Simulation summary

[r²SCAN] CsRb2TaTe4 (space group I-42m): calculated energy band gap = 1.65 eV
[HSE] rhombohedral VCaO3 (space group R-3c, #167) (remark: doubtful: a missing or small moment may come from starting with too little spin, or none): calculated energy band gap = 0.00 eV
[HSE] Na2LiIrBr6 (space group P-3m1): calculated energy band gap = 3.11 eV
[HSE12s] tetragonal Pd5Ge2Si3 (space group P4/mmm, #123): calculated energy band gap = 0.00 eV
[HSEsol] rhombohedral PbBaI (space group R-3m, #166), uniaxially strained by +1% along [11-20]: calculated energy band gap = 0.00 eV
[HSE] tetragonal AlRh2La2Si (space group P4mm, #99), keeping the La2Co2AlSi lattice: calculated energy band gap = 0.00 eV
[DD-PBE0+SOC] monoclinic SnSr2O4 (space group P21/m, #11), at 4 gigapascals: calculated energy band gap = 5.47 eV [experiment: SnSr2O4 (Cmce) at ambient pressure: optical gap 4.6 eV (roughly, at an unstated temperature, by optical absorption)]
[WC] orthorhombic SnHfO4 (space group Cmmm, #65), 1:1 superlattice: calculated energy band gap = 2.12 eV